Ta2NbC3 (P-3m1) | PBE | E_form: -0.64 eV atom⁻¹
tetragonal Ge3Si (P-4m2) | r²SCAN | wavenumber of the lowest-lying optical phonon at the Brillouin zone centre (negative if imaginary): 95.27 1/cm
tetragonal intermetallic Ti2CoCu (P4/mmm), -2% [100] uniaxial strain | PBEsol | V/N: 13.2 A^3/atom
tetragonal zirconium tantalum carbide ZrTaC2 (P4/mmm), +6.75% shear, axes [001] and [110] | PBEsol | wavenumber of the lowest-lying optical phonon at the Brillouin zone centre (negative if imaginary): 180.8 1/cm
hexagonal magnesium monoxide (MgO) (P6_3mc) | rigid-ion Morse (force field) | c44: 29.20 GPa | Poisson's ratio (Voigt–Reuss–Hill average): 0.384 | longitudinal sound velocity vl (polycrystalline): 7.667 km s⁻¹ | polycrystalline transverse sound velocity: 3.329 km s⁻¹ | Debye temperature (elastic): 487.3 K [observed: MgO (Fm-3m): longitudinal speed of sound = 9.71 km/s (Voigt-Reuss-Hill average of measured elastic constants); MgO (cubic, Fm-3m): Poisson's ratio = 0.18; MgO (periclase, Fm-3m): Debye temperature = 940 K (approximate value); MgO (rock salt, Fm-3m): transverse speed of sound = 6.049 km/s (300 K, Hill average of single-crystal elastic constants, ultrasonic pulse)]
trigonal Ga2AlNAs2 (P3m1) | PBE | density of states within about 0.2 eV of the Fermi energy: 0.075 states/eV per atom | polycrystalline shear modulus in the Voigt-Reuss-Hill approximation: 32.60 GPa | isotropic Young's modulus in the Voigt–Reuss–Hill (VRH) scheme: 86.10 GPa | c11: 114.4 GPa | c12: 72.11 GPa | c13: 43.16 GPa
orthorhombic HfWSiPd (Pmmm) | SevenNet-l3i5 (machine-learned potential) (remark: doubtful: it relaxed to a cell whose proportions differ from the given one's by over 8%) | V/N: 15.9 A^3/atom
B20 NiSi (P213), +1% biaxial strain in the (001) plane | PBE | density of states within about 0.2 eV of the Fermi energy: 0.350 states/eV per atom | E_strain: 0.826 meV atom⁻¹ | average in-plane normal stress (+ tensile, − compressive): 1.307 GPa
trigonal intermetallic AgCuAl (P3m1) | PBEsol | wavenumber of the lowest-lying optical phonon at the Brillouin zone centre (negative if imaginary): 83.39 1/cm
trigonal silicon(IV) selenide (SiSe2) (P-3m1) | HSE06 | calculated smallest valence-to-conduction band gap at the same k-point: 1.840 eV
tetragonal barium niobium tin oxide Ba2NbSnO6 (P4/mmm) | SevenNet-0 (machine-learned potential) | bulk modulus B0: 116 GPa
Pt2GeSi (P21) | PBEsol | avg. NN distance at the Pt site (13 neighbors): 2.955 Å